DFT results

At the r2SCAN level, α-NaAlO₂ shows a density ρ of 3.64 g/cm³, an energy relative to competing phases of 25 meV per atom and a cohesion energy of 5.38 eV atom⁻¹. In experiments on NaAlO2 (R-3m), the density is 3.61 g/cm³ (α-NaFeO2 type, high-pressure form, synthesised at 110 kbar and 900 C).

At the r2SCAN level, Ca₆AlSbO₂ (Fm-3m) shows a density ρ of 3.16 g/cm³, an energy relative to competing phases of -15 meV per atom, a cohesion energy of 4.13 eV atom⁻¹ and a Fermi-level density of states of 0.02 per eV per atom.

At the r2SCAN+U level, LiCrVO₄ (Imma) (remark: the magnetic order is undecided) shows a largest site-resolved magnetic moment of 2.41 μB, a net magnetization of 0.00 T and a FM stabilisation energy against the most favourable competing order of -16 meV per magnetic atom.

At the r2SCAN level, a SiC(010) slab (Pnnm) shows a semilocal ionisation potential IP = E_vac − EV of 5.81 eV and an electron affinity Eea calculated with a semilocal XC functional of 3.09 eV. Measurements on SiC (6H, P63mc) find an electron affinity of 3.7 eV (300 K). Measurements on SiC (cubic, F-43m) find an ionisation energy of 7 eV (photoemission threshold).

At the G0W0 from r2SCAN level, TlIF₆ (R-3) (start: r²SCAN) shows a minimum over k of Ec(k) − Ev(k) in r2SCAN-based G0W0 of 6.79 eV and a minimum direct gap minus fundamental gap from G0W0 on top of r2SCAN of 0.30 eV.

According to r2SCAN+rVV10, Sr3Sc2O5Cl2 (I4/mmm) has a mean atomic volume of 16.4 Å^3/atom.

At the r2SCAN+rVV10 level, double perovskite Pb₂MgTeO₆ (Fm-3m) shows a mean atomic volume of 12.6 Å^3/atom. Experimentally, it has a volume of 12.79 Å³/atom (diffraction).

At the r2SCAN+rVV10 level, TaRhTe₄ (Pmn2₁) shows a mean atomic volume of 26.6 Å^3/atom.